DFT results

* Pb₅C₃Ge₂ (R3m), at p = 2 GPa: PBE density of states within about 0.2 eV of the Fermi energy 0.293 states/eV per atom
* GeCO₄ (C2): PBE volume 14.5 Å³/atom
* SiO₂ (silicon dioxide) (P2₁3): BKS (force field) volume 14.1 Å³/atom [observed: volume 15.29 Å³/atom (diffraction)]
* Ag (Fm-3m): r2SCAN elastic tensor component C44 45.42 GPa, Poisson's ratio (Hill) 0.370, polycrystalline longitudinal sound velocity 3.734 km s⁻¹, polycrystalline transverse sound velocity 1.696 km s⁻¹, Debye temperature (elastic) 220.1 K [observed: C44 46.1 GPa (A1, single crystal, 298 K, adiabatic), Poisson's ratio 0.37 (polycrystal, 295 K), longitudinal speed of sound 3650 m/s (298 K), transverse speed of sound 1.61 km/s (isotropic), Debye temperature 226 K (fcc, calorimetric, low-temperature limit)]
* SiSe₂ (silicon diselenide) (Pa3̄), at the lattice parameters of SiS₂: LDA density of states within about 0.4 eV of the Fermi energy 0.268 states/eV per atom
* Sn₄Ge₂Se₃Te₃ (P2/m), at p = 4 GPa: r2SCAN volume 26.2 Å³/atom
* rutile germania (P4₂/mnm), biaxially strained by +1.6% in the (001) plane, cell otherwise fixed: HSE06@PBE computed minimum direct band gap 3.532 eV [observed: unstrained GeO2 (rutile, P42/mnm): band gap 4.68 eV]
* Hf2TiWO8 (Pmmm), +2.4% uniaxial strain along [100]: HSE06 magnetization M 0.17 μB/atom
* Sc₂Ga₂AlN₅ (I4̄m2): PBEsol orientationally averaged effective hole mass (harmonic average) 1.043 m_e
* Ta₃NbCo₈ (R3m), ferromagnetic order: PBEsol enthalpy of formation -0.24 eV per atom
* Cs2CuAlCl6 (P-3m1): LDA (remark: doubtful) orientationally averaged effective hole mass (harmonic average) 7.888 m_e
* SnGeSi (Imma): PBEsol unit-cell edge length a 4.105 angstrom, b 4.180 angstrom, lattice parameter c 17.77 angstrom, ρ 4.779 g cm⁻³, mean distance to the closest neighbouring atom 2.490 angstrom
* SnSi4C3Ge2 (R3m), at 1.5 GPa: PET-OMat-S (machine-learned potential) volume 15.4 Å³/atom
* TiGeSi₂N₄O₂ (P1), uniaxial [010] strain of -1%: PBEsol (remark: doubtful) orientationally averaged effective hole mass (harmonic average) 3.448 m_e
* Y₂Ni₁₂As₇ (P6̄), ε_biax = -1% in the (0001) plane: PBE (0001) out-of-plane strain 1.005 %
* TiMoS₃Te (P3m1), at the lattice parameters of ZrMoS₃Te: r2SCAN+rVV10 density of states within about 0.2 eV of the Fermi energy 0.448 states/eV per atom
* ilmenite-type cadmium metastannate, ε_biax = +3% in the (101̄0) plane: PBEsol volume 13.5 Å³/atom
* NbTi₃O₈ (P2/m), ε_biax = +0.5% in the (010) plane: PBEsol (remark: doubtful) density of states within about 0.4 eV of the Fermi energy 0.318 states/eV per atom
* PdNi₃Si₄ (Pm): MACE-MPA-0 (machine-learned potential) G_VRH 69.69 GPa, modulus of elasticity (Hill average) 182.4 GPa, Poisson's ratio (Hill) 0.308, polycrystalline longitudinal sound velocity 6.259 km s⁻¹, polycrystalline transverse sound velocity 3.294 km s⁻¹, Debye temperature (elastic) 469.3 K
* Fe₃Co₃PtNi₅ (Pm), uniaxial [001] strain of +2.4%: PET-OMat-S (machine-learned potential) ΔE vs. the undeformed cell 3.380 meV per atom, σ (uniaxial, tension positive) 3.920 GPa
* Ni₄Si₃Ge (Pm), [100] axis strained by +3%, remaining dimensions unchanged: PBEsol (remark: doubtful: the k-mesh, or the interpolation on it, may be too coarse) density of states within about 0.2 eV of the Fermi energy 0.265 states/eV per atom
* wurtzite aluminum arsenide (P6₃mc): HSE06@PBE (remark: doubtful: the k-points may have missed a band edge, or a crossing of bands) computed band-gap energy 2.41 eV [observed: AlAs (phase not stated): band gap 2.2 eV (at 0 or 4 K)]
* In₂AlP₂As (Imm2), uniaxial [010] strain of -3%: PBEsol (remark: doubtful) ε_∞ (isotropic average) 10.83, directionally averaged long-wavelength refractive index 3.291
* VPdSi (P6̄2m): vdW-DF-C09 (remark: not the ground state) magnetization M 0.37 μB/atom
* WMo₂C₃ (P6̄m2), uniaxial [11̄00] strain of +2%: r2SCAN average Poisson strain -0.392 %
* In4SSe2Te3, sheet, on the lattice of Sb4SSe2Te3: HSE06@PBE (remark: doubtful) conduction band minimum below the vacuum level 3.77 eV
* Sn₃Ge (P3m1): PBE ρ 5.376 g cm⁻³, mean distance to the closest neighbouring atom 2.740 angstrom, unit-cell edge length a 4.526 angstrom, lattice parameter c 7.466 angstrom, average Ge-site bond length (4 nearest neighbors) 2.733 angstrom
* NaLaRu₂O₆ (P4/mmm): PBE volume 12.2 Å³/atom
* Ti₂MoN₃ (Immm): PET-OMat-S (machine-learned potential) (remark: without LO-TO splitting) highest-frequency Γ mode without LO–TO splitting 535 cm-1
* CdMg3O4 (Pm): PBEsol orientationally averaged effective hole mass (harmonic average) 1.186 m_e
* GdIr₄Sn₁₂ (Im3̄): PBE+U volume 25.1 Å³/atom
* Al₇P₆As (R3m): PBEsol ρ 2.568 g cm⁻³, mean distance to the closest neighbouring atom 2.372 angstrom, unit-cell edge length a 3.888 angstrom, lattice parameter c 66.65 angstrom, average Al-site bond length (4 nearest neighbors) 2.381 angstrom